Computed values

HSE run on Zr2PdAl3 [P63/mmc], (10-10) surface, 9.2 Å film finished: computed bandgap energy = 0.0 eV
GGA-PBEsol run on BaPbTi2O6 [Amm2], neutral Pb-on-Ti antisite, 30-atom cell, from the pure elements finished: formation energy E_f = 7.8 eV
r²SCAN run on Au3 Ga1 Sn1 [No. 11] finished: minimum interatomic distance = 2.639 Å
r2SCAN+D3(BJ) run on N5 Ta4 V1 [No. 187], B_i^{0}, vs. pure elements, 40 atoms/cell finished: formation energy E_f = 4.3 eV
HSE run on EuCa2SnPb3 [C2/c] finished: computed bandgap energy = 0.0 eV
HSE run on Al3 N2 Y9 [No. 164], Al_Y^{0} (13-fold site), vs. pure elements, 28 atoms/cell (remark: doubtful: it includes the strain energy of another functional's geometry) finished: formation energy E_f = 0.3 eV
r2SCAN+SOC run on Mo1 Nb2 Ta1 W2 [No. 65] finished: density of states within about 0.2 eV of the Fermi energy = 0.704 states/eV per atom
r²SCAN run on C5 Si3 Ta1 Ti1 [No. 156] finished: a-axis lattice constant = 3.186 Å, c lattice constant = 13.28 Å
GGA-PBEsol run on F6 Mo1 Sr1 [No. 149], Ba_Sr, on 1 of 6 sublattice sites finished: M_tot per cell = 12 μB, largest local spin magnetic moment μ_spin = 1.221 μB
EAM (force field) run on Ti6MoWFe4 [I4/mmm] finished: atomic volume = 15 Å³ per atom
r²SCAN run on geikielite (MgTiO3) [R-3], Ru substituting for Mg, 1 in 8 finished: substitution energy = 5.5 eV
HSE run on Pd4 Sb4 Sr3 [No. 71], Sr_i^{0}, simulation box of 33 atoms finished: density of states within about 0.4 eV of the Fermi energy = 0.353 states/eV per atom
DD-r2SCANH run on Bi6 O12 Te1 [No. 148], Sb_Bi, on 1 of 12 sublattice sites finished: computed maximum gap around the Fermi energy = 4.273 eV, computed E_gap (HOMO-LUMO) = 4.273 eV
HSE03 run on Ca2GaAl2 [C2/m], (010) surface, 8.9 Å film (remark: doubtful: it includes the strain energy of another functional's geometry) finished: surface energy = 0.9 J m-2
AM05 run on Pt2 Si3 [No. 194], Ni_Pt, on 1 of 16 sublattice sites (remark: doubtful: it includes the strain energy of another functional's geometry) finished: substitution energy = 0.3 eV
LDA run on Ge8 Si1 Sn5 [No. 8], Bi_Sn (site 2 of 5), on 1 of 15 sublattice sites (remark: doubtful) finished: substitution energy = 0.9 eV
r2SCAN+SOC run on Mg3Ir2PtIn3 [P-62m], neutral Mg vacancy, 27-atom cell finished: density of states within about 0.4 eV of the Fermi energy = 0.435 states/eV per atom
LDA run on ordered Ga0.5Al0.5Sb [No. 21], Si_Sb, on 1 of 16 sublattice sites (remark: doubtful: it includes the strain energy of another functional's geometry) finished: substitution energy = 0.5 eV
GGA-PBEsol run on Ta10 W1 [No. 12] finished: atomic volume = 17 Å³ per atom
GGA-PBEsol run on tin monosulfide(100) surface [No. 129], 10.4 Å thick film finished: conduction band minimum below the vacuum level = 3.9 eV [expt.: SnS (orthorhombic (GeS-type, Pnma)): electron affinity = 3.78 eV ((100) face, photoemission plus optical absorption)]
r²SCAN run on CaWO4 [C2/c], Zr substituting for Ca, 1 in 4 (remark: doubtful: the moment doesn't fit the electron count, so bands are partly filled on this k-mesh) finished: M_tot per cell = 1.259 μB, largest local spin magnetic moment μ_spin = 0.469 μB
r²SCAN run on Rh1 Ti7(100) surface [No. 71], 7.7 Å thick film finished: density of states within about 0.2 eV of the Fermi energy = 1.285 states/eV per atom
AM05 run on Al1 Ca2 Cu4 Ge3 [No. 21], Au_Cu (site 3 of 3), on 1 of 12 sublattice sites (remark: doubtful: it includes the strain energy of another functional's geometry) finished: substitution energy = -0.5 eV
r2SCAN+SOC run on Ra2Sn [Fm-3m], (111) surface, 9.8 Å film finished: ionization energy = 2.1 eV
WC run on D019 Ni3Sn(10-10) surface, 13.6 Å thick film finished: computed bandgap energy = 0.0 eV [expt.: bulk Ni3Sn (P63/mmc): band gap = 0 eV (metallic, no gap)]
r2SCAN+SOC run on MAX-phase niobium gallium carbide, Hf_Nb, on 1 of 16 sublattice sites finished: density of states within about 0.4 eV of the Fermi energy = 0.383 states/eV per atom
r2SCAN+D3(BJ) run on LaZrCu [Cmcm], (001) surface, 7.4 Å film finished: surface energy = 1.5 J m-2
SG4 run on TaV2Mn3 [P4/mmm], (101) surface, 8.3 Å film finished: density of states within about 0.2 eV of the Fermi energy = 0.947 states/eV per atom
SevenNet-0 (machine-learned potential) run on orthorhombic barium orthosilicate, B_Si, on 1 of 4 sublattice sites finished: substitution energy = 3.4 eV
r²SCAN run on Pt3Ag5 [P4/mmm], Cd substituting for Ag (site 2 of 3), 1 in 20 finished: substitution energy = -0.6 eV
PET-MAD-S 1.6 (machine-learned potential) run on LiTaIrAl [F-43m] finished: atomic volume = 14 Å³ per atom
GGA-PBEsol run on silver nickelate(100) surface [No. 12], 15.6 Å thick film finished: net spin moment = 0.1 μB/atom